PET-MAD-S 1.6 (machine-learned potential) gives orthorhombic ordered In₀.₅Ga₀.₅S [I222] a lowest Γ-point phonon frequency excluding acoustic modes (imaginary reported as negative) of -54.29 1/cm.
DFT (PBEsol) gives orthorhombic ordered Ta₀.₅Nb₀.₅As [Imm2] (+1% biaxial (001) strain at constant perpendicular cell length) a lowest Γ-point phonon frequency excluding acoustic modes (imaginary reported as negative) of 130.1 1/cm.
PET-OMAD-S (machine-learned potential) gives orthorhombic ordered In₀.₅Ga₀.₅Se [I222] a lowest Γ-point phonon frequency excluding acoustic modes (imaginary reported as negative) of -44.61 1/cm.
PET-OMat-S (machine-learned potential) predicts that α-AlLiO₂ [R3̄m] ((0001) biaxial strain, ε = -1%) has a lowest Γ-point phonon frequency excluding acoustic modes (imaginary reported as negative) of 241.0 1/cm.
DFT (LDA) predicts that hexagonal ZnCa₃O₄ [P6̄m2] has a lowest Γ-point phonon frequency excluding acoustic modes (imaginary reported as negative) of 117.2 1/cm.
CHGNet 0.3.0 (machine-learned potential) gives wurtzite GaP ((101̄0) biaxial strain, ε = -2%) a lowest Γ-point phonon frequency excluding acoustic modes (imaginary reported as negative) of 41.99 1/cm.
non-SCC DFTB (tight binding) gives alpha-quartz SiO₂ [P3₂21] a lowest Γ-point phonon frequency excluding acoustic modes (imaginary reported as negative) of 110.4 1/cm.
PBE+D3(BJ) predicts that trigonal Mo₂SSe₂Te [P3m1] (under 8 GPa) has a lowest Γ-point phonon frequency excluding acoustic modes (imaginary reported as negative) of 50.47 1/cm.
DFT (PBEsol) gives rhombohedral AlYO₃ [R3̄c] (+3.38% shear, axes [0001] and [11̄00]) a lowest Γ-point phonon frequency excluding acoustic modes (imaginary reported as negative) of -53.46 1/cm, a mean high-frequency relative permittivity of 4.280 and a long-wavelength refractive index n∞ averaged over polarisation directions of 2.069. Measurements on unstrained AlYO3 (orthorhombic distorted perovskite (Pbnm), Pnma) find an electronic permittivity of 3.625 (single crystal, along b, 300 K, spectroscopic ellipsometry). Measurements on unstrained AlYO3 (orthorhombic, Pnma) find a refractive index of 1.938 (single crystal, at 589 nm, birefringent).
DFT (PBEsol) gives trigonal TaCr₃CN₃ [P3m1] (uniaxial [0001] strain of +0.8%) a lowest Γ-point phonon frequency excluding acoustic modes (imaginary reported as negative) of 146.4 1/cm.
DFT (LDA) predicts that CuAu-ordered GaAlAs2 [P-4m2] (+2% biaxial strain in the (001) plane) has a lowest Γ-point phonon frequency excluding acoustic modes (imaginary reported as negative) of 83.84 1/cm.
PET-MAD-S 1.6 (machine-learned potential) gives trigonal ordered Cd₀.₅Hg₀.₅Se [P3m1] ((112̄0) biaxial strain, ε = -4.5%) a lowest Γ-point phonon frequency excluding acoustic modes (imaginary reported as negative) of 23.69 1/cm.
DFT (r2SCAN) predicts that cubic Al₂CoCu [Fm3̄m] has a lowest Γ-point phonon frequency excluding acoustic modes (imaginary reported as negative) of 167.2 1/cm.
DFT (PBE) gives InGaAl2N4 [P-42m] a lowest Γ-point phonon frequency excluding acoustic modes (imaginary reported as negative) of 151.3 1/cm.
rigid-ion Morse (force field) predicts that tetragonal TiSrO₃ (uniaxial [001] strain of +1%) (remark: doubtful: the result may have an error that comes from the set-up or the analysis) has a lowest Γ-point phonon frequency excluding acoustic modes (imaginary reported as negative) of 167.0 1/cm.
DFT (PBEsol) predicts that NiAs-type TiAs ((0001) biaxial strain, ε = -0.8%) has a lowest Γ-point phonon frequency excluding acoustic modes (imaginary reported as negative) of 190.5 1/cm.
MACE-MPA-0 (machine-learned potential) predicts that CrNbO4 [Cmmm] has a lowest Γ-point phonon frequency excluding acoustic modes (imaginary reported as negative) of -82.84 1/cm.
SevenNet-0+D3(BJ) (machine-learned potential) gives orthorhombic ZrSc₂SiO₇ [Cmc2₁] a lowest Γ-point phonon frequency excluding acoustic modes (imaginary reported as negative) of -57.52 1/cm.
MACE-MPA-0 (machine-learned potential) predicts that orthorhombic TiSnPb₂O₆ [Pmm2] has a lowest Γ-point phonon frequency excluding acoustic modes (imaginary reported as negative) of -40.92 1/cm.
PET-OMat-S (machine-learned potential) predicts that tetragonal NaTlCl₂ [P4/mmm] has a lowest Γ-point phonon frequency excluding acoustic modes (imaginary reported as negative) of 21.84 1/cm.
PET-MAD-S 1.6 (machine-learned potential) predicts that orthorhombic SnGe₂SiO₈ [Cmm2] has a lowest Γ-point phonon frequency excluding acoustic modes (imaginary reported as negative) of 162.5 1/cm.
PET-MAD-S 1.6 (machine-learned potential) predicts that rhombohedral Hf₂Si₃CGe₄ [R3m] has a lowest Γ-point phonon frequency excluding acoustic modes (imaginary reported as negative) of -34.35 1/cm.
rVV10 gives 2H-WS₂ [P6₃/mmc] (uniaxial [112̄0] strain of -0.75%) a lowest Γ-point phonon frequency excluding acoustic modes (imaginary reported as negative) of 25.41 1/cm.
DFT (PBE) gives trigonal ordered Hg₀.₅Zn₀.₅S [P3m1] (under 3 GPa) a lowest Γ-point phonon frequency excluding acoustic modes (imaginary reported as negative) of 67.70 1/cm.
PET-OMAD-S (machine-learned potential) predicts that ε-Fe ([112̄0] axis strained by +3%, remaining dimensions unchanged) has a lowest Γ-point phonon frequency excluding acoustic modes (imaginary reported as negative) of 242.8 1/cm.
MACE-MPA-0 (machine-learned potential) predicts that tetragonal TiSnMg₂O₆ [P4/mmm] has a lowest Γ-point phonon frequency excluding acoustic modes (imaginary reported as negative) of -213.4 1/cm.
DFT (PBE) gives cubic ordered InSb₀.₇₅P₀.₂₅ [P4̄3m] a lowest Γ-point phonon frequency excluding acoustic modes (imaginary reported as negative) of 40.24 1/cm.
DFT (PBEsol) gives monoclinic GeSi₂ [C2/m] (uniaxial [100] strain of +3.6%) a lowest Γ-point phonon frequency excluding acoustic modes (imaginary reported as negative) of 99.38 1/cm.
DFT (PBEsol) gives fluoroperovskite CaTlF₃ a lowest Γ-point phonon frequency excluding acoustic modes (imaginary reported as negative) of -58.55 1/cm.
SevenNet-0 (machine-learned potential) gives Ta2AsP [P-6m2] (+3% uniaxial strain along [11-20]) a lowest Γ-point phonon frequency excluding acoustic modes (imaginary reported as negative) of 104.1 1/cm.
DFT (PBE) predicts that CrB-type CaSi (under 8 GPa) has a lowest Γ-point phonon frequency excluding acoustic modes (imaginary reported as negative) of 167.6 1/cm.
DFT (r2SCAN) gives rhombohedral TiSiC₂ [R3m] ((0001) biaxial strain, ε = -2%) a lowest Γ-point phonon frequency excluding acoustic modes (imaginary reported as negative) of 169.9 1/cm, a mean high-frequency relative permittivity of 11.79 and a long-wavelength refractive index n∞ averaged over polarisation directions of 3.433.